First-principles data

Ca4PS2Cl (space group I4/mmm)
functional: GGA-PBEsol
compression modulus: 53 GPa

CsCl-type RuTi
functional: MACE-MPA-0 (machine-learned potential)
compression modulus: 232 GPa

hexagonal Mn3Sn (space group P6_3/mmc), at 2 gigapascals
functional: SevenNet-l3i5 (machine-learned potential)
compression modulus: 120 GPa
experiment: Mn3Sn (hexagonal kagome, antiferromagnetic, P63/mmc) at ambient pressure: bulk modulus 64.5 GPa (single crystal, 300 K, resonant ultrasound spectroscopy)

TaNbW2Co8 (space group P3m1)
functional: PET-OMat-S (machine-learned potential)
compression modulus: 222 GPa

CrMn5Mo4Ni2 (space group C2/m)
functional: HSE
compression modulus: 302 GPa

CoIr2Nb (space group Ama2), keeping the WIr2Co lattice
functional: GGA-PBEsol
compression modulus: 355 GPa

AlCa2NbO6 (space group Fm-3m), keeping the Sr2AlNbO6 lattice
functional: r²SCAN
compression modulus: 156 GPa

Sr2Mg2ZnCu3Si4 (space group Cm)
functional: GGA-PBEsol
compression modulus: 73 GPa

Ba2O4Sc (space group I4/mmm)
functional: SevenNet-l3i5 (machine-learned potential)
compression modulus: 86 GPa

Al4InP4Sb (space group Imm2)
functional: r²SCAN
compression modulus: 78 GPa

Fe5NiPt4 (space group P4/mmm)
functional: r²SCAN
compression modulus: 215 GPa

HgMg3N2O (space group P4/mmm)
functional: CHGNet 0.3.0 (machine-learned potential)
compression modulus: 81 GPa